Simulation summary

compound  symmetry  case  observed  method  remark  result
GaAgAu2  I4/mmm, #139  -  -  WC  -  density of states within about 0.2 eV of the Fermi level 0.339 states/eV per atom; mean Fermi velocity 10.52 10⁵ m/s
InGa2AlAs4  Amm2  -1% uniaxial strain along [100]  -  PET-OMat-S (machine-learned potential)  -  lowest optical phonon at the zone centre (negative if imaginary) 38.59 cm⁻¹
Si3C2Ge  I-4m2  +3% biaxial strain in the (100) plane, other dimensions held  -  DFT-HSE06  -  density of states within about 0.2 eV of the Fermi level 0.117 states/eV per atom; energy relative to the unstrained cell 23.83 meV/atom; mean in-plane stress, positive in tension 9.664 GPa
AgZnPd10  C2/m, #12  -  -  DFT-r2SCAN  -  lowest optical phonon at the zone centre (negative if imaginary) 86.85 cm⁻¹
Al2BaSiSe6  P1, #1  -  -  DFT-HSE06  -  lowest optical phonon at the zone centre (negative if imaginary) 44.06 cm⁻¹
Li3TaSe3S  Cm  -  -  DFT-PBEsol  without LO-TO splitting  top optical phonon 405 cm-1
WO2  I4/mmm  -  WO2 (P21/c): volume = 11.09 Å³/atom (diffraction)  BEEF-vdW  -  volume 10.2 Å³/atom
Zn6SSeTe4  P3m1, #156  -  -  DFT-PBEsol  without LO-TO splitting  top optical phonon 309 cm-1
CdHg4Se3Te2  Imm2  -0.8% biaxial strain in the (001) plane  -  SOGGA  without LO-TO splitting  top optical phonon 174 cm-1
In3Cu2Sc  P6/mmm, #191  -  -  PET-OMat-S (machine-learned potential)  without LO-TO splitting  top optical phonon 235 cm-1
BaCsF3  R3c, #161  -  -  evGW0@PBEsol  -  computed smallest direct gap 9.203 eV
AuBa2As  Fm-3m, #225  -  -  DFT-PBEsol  -  volume 30.4 Å³/atom